Simulation summary

According to r2SCAN meta-GGA, Co2RhGa3 (P4/mmm) has a colour CIELAB (L*) of 75, a colour CIELAB (a*) of 0.00, a colour CIELAB (b*) of 7 and a colour CIELAB (C*) of 7.
According to r2SCAN meta-GGA, La2Zn5Pb (Cmcm) has a volume of 22 Å³/atom. Experiment gives it a volume of 21.98 Å³/atom (200 K, diffraction).
According to r2SCAN meta-GGA, CrPtB (Cmcm) has a resistivity times mean free path along worst axis of 65.3 ×10⁻¹⁶ Ω m².
According to HSE06 hybrid DFT, Pb2IrF8 (C2/m) has a calculated band gap of 2.0 eV.
According to r2SCAN+SOC, LiSr3BiO6 (C2/c) has a valence spin splitting of 0.00 meV, a valence spin splitting coefficient α of 0.00 eV Å, a conduction spin splitting of 0.00 meV and a conduction spin splitting coefficient α of 0.00 eV Å.
According to r2SCAN+rVV10 shifted to the HSE06 gap, C3H12Ag2Br2N6S3 (P2/c) has an onset of direct absorption at 1 per μm of 4.07 eV, a calculated onset above band gap of 0.08 eV, an onset of direct absorption at 10 per μm of 4.54 eV, a direct absorption at 589 nm of 0.00 per μm and an efficiency of an ideal solar cell 0.5 μm thick by direct absorption of 0.0 %.
According to HSE06 hybrid DFT, AgHBr (Fmmm) has a calculated least direct gap of 3.32 eV and a calculated band gap with spin-orbit coupling of 3.11 eV.
At the r2SCAN+rVV10 level, BaCa2SbAs (P4mm) shows a field gradient Vzz (Ba) of -5.17 ×10²¹ V/m², a field gradient's asymmetry (Ba) of 0.00, a quadrupole coupling size (Ba) of 29.5 MHz, a highest NQR line (Ba) of 14.8 MHz, a field gradient Vzz (Ca) of -4.37 ×10²¹ V/m² and a field gradient's asymmetry (Ca) of 0.22.
At the r2SCAN+rVV10 shifted to the HSE06 gap level, NdSmGeBr2 (P3m1) (remark: 4f levels left out) shows a calculated onset above band gap of 0.34 eV and an onset of direct absorption at 10 per μm of 0.81 eV.
According to r2SCAN meta-GGA, La3Ni2Zn7 (R-3m) has a resistivity times mean free path along worst axis of 25.7 ×10⁻¹⁶ Ω m².
At the r2SCAN+U level, Fe7O4(PO4)4 (P-1) shows a magnetic moment of 0.1 μB/atom.
At the r2SCAN meta-GGA level, La2AuAl6Ge4 (R-3m) shows an interband ε2 (3 eV) of 17 and an interband ε2 (5 eV) of 9.8.